Calculated properties

DFT-PBEsol run on rock-salt hafnium nitride, at a pressure of 3 GPa finished: B0 = 307 GPa [experimental value: HfN (rock salt, Fm-3m) at ambient pressure: bulk modulus 306 GPa]
DFT (LDA) run on hexagonal niobium arsenide (P-6m2, No. 187) finished: B0 = 183 GPa [experimental value: NbAs (tetragonal, I41md): bulk modulus 179.6 GPa (powder, 300 K, high-pressure XRD)]
PW91 run on B2 ruthenium aluminide finished: B0 = 205 GPa [experimental value: bulk modulus 208 GPa (polycrystal, experimental column of Table 8)]
DFT-PBEsol run on trigonal YAlN2 (P3m1, No. 156) finished: B0 = 138 GPa
DFT-PBEsol run on Si2P2O (Cmc21) finished: B0 = 35 GPa
DFT-PBEsol run on tetragonal TiRu2Ga (P4/mmm, No. 123) finished: B0 = 234 GPa
revPBE+D3(BJ) run on cubic Ca4S3O (Pm-3m, No. 221) finished: B0 = 67 GPa
SevenNet-0 (machine-learned potential) run on TaWMoAs3 (P3m1) finished: B0 = 167 GPa
PET-OMAD-S (machine-learned potential) run on zircon-type LuPO4 (I41/amd), at 12 GPa finished: B0 = 226 GPa [experimental value: LuPO4 (I41/amd) at ambient pressure: bulk modulus 169.3 GPa (Hill average of elastic constants measured by Brillouin scattering)]
DFT-PBEsol run on rock-salt BaSe (Fm-3m), +0.5% biaxial strain in the (001) plane finished: B0 = 39 GPa [experimental value: unstrained BaSe (Fm-3m): bulk modulus 43.4 GPa]
DFT-PBEsol run on wurtzite SiGe (P63mc) finished: B0 = 81 GPa
DFT-PBEsol run on Tl2SiF6 (Fm-3m) finished: B0 = 25 GPa
DFT-r2SCAN run on Nb2Mo3 (R-3m) finished: B0 = 232 GPa
DFT-PBEsol run on hexagonal ordered Ta0.5Nb0.5N (P-6m2, No. 187), 1/1 superlattice finished: B0 = 350 GPa
DFT-PBEsol run on tetragonal TaAlRu2 (P4/mmm, No. 123) finished: B0 = 247 GPa
DFT-PBEsol run on silver indium telluride chalcopyrite finished: B0 = 45 GPa [experimental value: bulk modulus 34.01 GPa (powder)]
DFT-PBE run on cubic ordered RbI0.25Cl0.75 (Pm-3m, No. 221) finished: B0 = 12 GPa
PET-OMAD-S (machine-learned potential) run on K3AgBr4 (Pm-3m) finished: B0 = 17 GPa
DFT-PBEsol run on hcp aluminum (P63/mmc, No. 194) finished: B0 = 78 GPa [experimental value: Al (Fm-3m): bulk modulus 70 GPa (approximate)]
DFT-PBEsol run on zinc-blende BP (F-43m), -3% biaxial strain in the (001) plane finished: B0 = 201 GPa [experimental value: unstrained BP (zinc blende, F-43m): bulk modulus 173 GPa (elastic measurements)]
MACE-MPA-0 (machine-learned potential) run on rhombohedral InAlNSb (R3m, No. 160) finished: B0 = 62 GPa
DFT-PBEsol run on KSnP (P63mc) finished: B0 = 31 GPa
DFT-PBEsol run on orthorhombic NbWAl6 (Cmmm, No. 65) finished: B0 = 144 GPa
DFT-PBEsol run on rock-salt zirconium carbide finished: B0 = 237 GPa [experimental value: bulk modulus 223 GPa (cubic, 293 K, polycrystal average from single-crystal data)]